[WC] rock-salt BiHo (001), d_slab = 6.3 Å (remark: doubtful: it includes the strain energy of another functional's geometry): γ_surf = 0.54 J m-2
[PET-OMat-S (machine-learned potential)] Nb2Ta2HfC5 (space group Cm), neutral Nb monovacancy (VNb) (site 2 of 2), 30-atom cell, μi = μi(pure element): formation energy = 4.24 eV
[DFT-LDA] TlCu2Te2 (space group I4/mmm): DOS near EF (about ±0.4 eV) = 0.346 states/eV per atom
[optB88-vdW] WTaSSe3 (space group P3m1), Sb-for-W substitution (SbW), site fraction 1/4 (remark: doubtful: it includes the strain energy of another functional's geometry): substitution energy = 3.48 eV
[GGA-PBE] Li3As (space group P6/mmm), (11-20) surface, 4.5 Å film: γ_surf = 0.42 J m-2
[SevenNet-l3i5 (machine-learned potential)] ordered Hf0.75Ti0.25N (space group Pm-3m): average volume per atom = 11.2 Å³/atom
[GGA-PBE] Nb2Zr2Hf2C3N3 (space group Pm): average volume per atom = 12.0 Å³/atom
[PET-OMAD-S (machine-learned potential)] ordered Sn0.5Ge0.25Si0.25 (11-20) (space group R3m), H-terminated 4.3 Å slab: E_surf with the bulk solid and H2 molecules as reference states = 0.345 J m-2
[GGA-PBE] WTaO4 (100) (space group Cmmm), d_slab = 10.5 Å: WF = 4.13 eV
[PBE+D3(BJ)] CoSe (space group P4/nmm), sheet, 4 layers (remark: doubtful: the average over energy may be far from the value at the Fermi level itself, and can even change the other way): DOS near EF (about ±0.2 eV) = 1.161 states/eV per atom
[GGA-PBE] Mn2LaSi2 (space group I4/mmm): lattice parameter along the a axis = 4.011 Å, lattice parameter c = 10.64 Å; vs experiment: a = 4.108, c = 10.685 Å (diffraction)
[GGA-PBE] 6H-ZnS (10-10), d_slab = 4.4 Å: γ_surf = 0.74 J m-2
[r²SCAN] Pd2CaGe2 (space group I4/mmm), As-for-Ge substitution (AsGe), site fraction 1/10: DOS near EF (about ±0.4 eV) = 0.488 states/eV per atom
[GGA-PBE] In3Al2As2Sb3 (space group Imm2), neutral In-on-Al antisite (next to 2 As and 2 Sb), 30-atom cell: average outward displacement of the defect's nearest neighbors = 0.145 Å, maximum change in position of a host atom = 0.152 Å
[GGA-PBEsol] GeSi5 (space group P-1), C-for-Ge substitution (CGe), site fraction 1/4 (remark: doubtful): substitution energy = 1.69 eV
[rev-vdW-DF2] 2H-WTe2 (space group P63/mmc), sheet, 2 layers: energy of cleavage = 0.38 J m-2
[HSE06@PBE] Bi2Te2S (space group R-3m), isolated sheet, 2 ML: computed E_gap = 0.85 eV; vs experiment: bulk Bi2Te2S (R-3m): band gap 0.22 eV (polycrystal, from the Seebeck coefficient against temperature)
[PET-OMat-S (machine-learned potential)] FeCo (11-20) (space group P-6m2), d_slab = 3.6 Å: γ_surf = 2.42 J m-2
[PBEsol+U] TaCu3Se2S2 (space group Cmm2) (remark: doubtful: it includes the strain energy of another functional's geometry): ΔE_mix vs. P-43m Cu3TaSe4 and P-43m Cu3TaS4 = -3.095 meV atom⁻¹
[GGA-PBEsol] L12 PtFe3 (space group Pm-3m): lattice parameter along the a axis = 3.674 Å; vs experiment: a = 3.72 Å
[GGA-PBE] Fe2CaPAs (space group I4mm): DOS near EF (about ±0.2 eV) = 0.461 states/eV per atom
[DFT-LDA] AlScYN3 (space group P3m1), neutral Sc monovacancy (VSc), 24-atom simulation cell: average outward displacement of the defect's nearest neighbors = 0.122 Å, maximum change in position of a host atom = 0.150 Å
[SevenNet-0 (machine-learned potential)] beta-FeP4 (001), d_slab = 19.2 Å: γ_surf = 0.37 J m-2
[DFT-LDA] CrAlTi3N5 (space group Cm) (remark: doubtful: it includes the strain energy of another functional's geometry): ΔE_mix vs. C2/m Ti3Cr2N5 and C2/m Ti3Al2N5 = -8.043 meV atom⁻¹
[EAM (force field)] Pd2Pt3 (space group R-3m) (remark: without LO-TO splitting): top zone-centre optical mode = 188 cm^-1
[rev-vdW-DF2] ordered In0.5Ga0.5S (space group R3m), isolated sheet, 2 ML (remark: doubtful): ionisation energy = 5.95 eV
[PBE0] 3C-SiC: computed largest gap near EF = 2.915 eV, computed gap between the highest occupied and lowest unoccupied levels = 2.915 eV; vs experiment: band gap 2.3 eV (3C, indirect)
[GGA-PBE] ordered SrHf0.5Ti0.5O3 (space group I4/m) (remark: doubtful): lowest Γ-point phonon frequency excluding acoustic modes (imaginary reported as negative) = -36.06 cm^-1
[HSE06@PBE] ordered MgS0.25Se0.75 (11-20) (space group P-6m2), d_slab = 11.1 Å: ionisation energy = 5.94 eV
[GGA-PBE] ordered In0.5Ga0.25Al0.25P (space group P3m1), Si-for-Al substitution (SiAl), site fraction 1/4: substitution energy = 1.66 eV
[GGA-PBE] SnZrS4 (space group P2/m), isolated sheet, 2 ML: ionisation energy = 6.57 eV
[GGA-PBE] Al3Ga3As2PSb3 (10-10) (space group P31m), d_slab = 12.5 Å: ionisation energy = 4.71 eV